Task: estimate the B1WC result for RbSc5Te8 (C2/m).
Answer: computed widest gap near the Fermi level 1.187 eV and computed gap between filled and empty levels 1.187 eV

As measured, undoped In2Ge2O7 (C2/m) has a band gap of 4.43 eV.
Task: estimate the mTASK result for Si substituting for Ge in monoclinic In2Ge2O7 (10% Si doping).
Answer: computed widest gap near the Fermi level 4.079 eV and computed gap between filled and empty levels 4.079 eV

In the lab, undoped AgAlSe2 (I-42d) shows a band gap of 2.55 eV.
Q: What does DD-r2SCANH give for P substituting for Se in chalcopyrite AgAlSe2 (I-42d, #122) (1 out of 16)?
A: The computed widest gap near the Fermi level is 1.366 eV, the computed gap between filled and empty levels is 1.359 eV, the net spin moment of the cell is 1 μB and the largest spin moment on one atom is 0.357 μB.

Task: estimate the DD-PBE0 result for neutral Al on the Ga site (site 4 of 7) in trigonal Ga7AlSe7S (P3m1, #156) (supercell of 48 atoms).
Answer: computed widest gap near the Fermi level 1.858 eV and computed gap between filled and empty levels 1.858 eV

In the lab, GeS0.25Se0.75 (alloy, Pnma) shows a band gap of 1.27 eV (nanostructure, diffuse reflectance).
Q: What does HSE06 hybrid DFT give for a neutral Ge vacancy (site 4 of 4) in Ge4SSe3 (Pc) (32-atom cell)?
A: The computed widest gap near the Fermi level is 0.873 eV and the computed gap between filled and empty levels is 0.593 eV.

In experiments on undoped MgSiN2 (wurtzite-type superstructure, orthorhombic, Pna21), the band gap is 5.6 eV (powder, X-ray absorption and emission spectroscopy).
Task: estimate the TPSSh result for Y substituting for Mg in orthorhombic MgSiN2 (1 out of 8).
Answer: computed widest gap near the Fermi level 3.997 eV, computed gap between filled and empty levels 0.000 eV, net spin moment of the cell 0.999 μB and largest spin moment on one atom 0.397 μB

Task: estimate the SG4 result for pyrochlore Ca2Ta2O7.
Answer: computed widest gap near the Fermi level 2.391 eV and computed gap between filled and empty levels 2.391 eV

Experiment gives Li3TaO4 (C2/c) a smallest direct gap of 4.85 eV (diffuse reflectance).
Task: estimate the HISS result for β-Li3TaO4 (C2/c, #15).
Answer: computed widest gap near the Fermi level 7.189 eV and computed gap between filled and empty levels 7.189 eV

Task: estimate the r2SCAN+D3(BJ)-ATM result for Rh substituting for Ge in stannite-type Cu2ZnGeTe4 (1 out of 5).
Answer: computed widest gap near the Fermi level 0.234 eV and computed gap between filled and empty levels 0.000 eV

Task: estimate the HSE06 hybrid DFT result for orthorhombic Ca2GeO4 (Fddd, #70).
Answer: computed widest gap near the Fermi level 5.409 eV and computed gap between filled and empty levels 5.409 eV

Q: What does HSE06 hybrid DFT give for a neutral Fe vacancy in monoclinic Sr2RuFeO6 (C2/m, #12) (supercell of 40 atoms)?
A: The computed widest gap near the Fermi level is 0.636 eV, the computed gap between filled and empty levels is 0.636 eV, the net spin moment of the cell is 24 μB and the largest spin moment on one atom is 4.129 μB.

As measured, CuAlTe2 (I-42d) has a band gap of 2.06 eV.
Task: estimate the evGW@r2SCAN result for CuAlTe2 (I-42d).
Answer: computed widest gap near the Fermi level 1.958 eV and computed gap between filled and empty levels 1.958 eV

Q: What does HSE06 hybrid DFT give for Cd substituting for In in rhombohedral Zn2InAl3O8 (R-3m, #166) (1 out of 4)?
A: The computed widest gap near the Fermi level is 3.563 eV, the computed gap between filled and empty levels is 0.000 eV, the net spin moment of the cell is 1 μB and the largest spin moment on one atom is 0.117 μB.

Task: estimate the HSE06 hybrid DFT result for orthorhombic Pb3SnSe4 (Cmmm, #65).
Answer: computed widest gap near the Fermi level 0.249 eV and computed gap between filled and empty levels 0.249 eV

When Sb2SeTe2 (R-3m) is measured, the band gap is 0.34 eV (296 K, optical transmission).
Task: estimate the HSE06+D3(BJ) result for tetradymite-type Sb2SeTe2 (R-3m, #166).
Answer: computed widest gap near the Fermi level 0.429 eV and computed gap between filled and empty levels 0.429 eV

Q: What does TM give for trigonal Ba2BO3Br (P-3m1, #164)?
A: The computed widest gap near the Fermi level is 3.314 eV and the computed gap between filled and empty levels is 3.314 eV.

Task: estimate the HSE06 hybrid DFT result for cubic HfV2O7 (Pa-3, #205).
Answer: computed widest gap near the Fermi level 4.241 eV and computed gap between filled and empty levels 4.241 eV

Task: estimate the GGA-PBEsol result for Cu substituting for Ag (site 2 of 2) in tetragonal MgAg2SnTe4 (I-4, #82) (1 out of 8) (remark: doubtful).
Answer: computed widest gap near the Fermi level 0.342 eV

Q: What does HSE06 hybrid DFT give for Ru substituting for Fe in monoclinic MgFe2O4 (P2/m, #10) (1 out of 8)?
A: The computed widest gap near the Fermi level is 2.030 eV, the computed gap between filled and empty levels is 2.030 eV, the net spin moment of the cell is 2 μB and the largest spin moment on one atom is 4.014 μB.

In the lab, Hg2TeBr3 (P21/c) shows a band gap of 2.03 eV (optical absorption edge).
Q: What does PBE0 give for monoclinic Hg2TeBr3 (P2_1/c, #14)?
A: The computed widest gap near the Fermi level is 3.300 eV and the computed gap between filled and empty levels is 3.300 eV.

In experiments on AgAlTe2 (I-42d), the band gap is 2.27 eV.
Q: What does HSE06 hybrid DFT give for chalcopyrite AgAlTe2?
A: The computed widest gap near the Fermi level is 2.068 eV and the computed gap between filled and empty levels is 2.068 eV.

Q: What does TASK give for Sn substituting for Al (site 2 of 5) in monoclinic In2Al5As7 (Cm, #8) (1 out of 15)?
A: The computed widest gap near the Fermi level is 1.965 eV and the computed gap between filled and empty levels is 0.000 eV.

Task: estimate the HSE06 hybrid DFT result for monoclinic MgCd2Zn3Se6 (Cm, #8).
Answer: computed widest gap near the Fermi level 2.105 eV and computed gap between filled and empty levels 2.105 eV

Q: What does DD-RSH-CAM give for NaH4O2I (P-1)?
A: The computed widest gap near the Fermi level is 6.784 eV and the computed gap between filled and empty levels is 6.784 eV.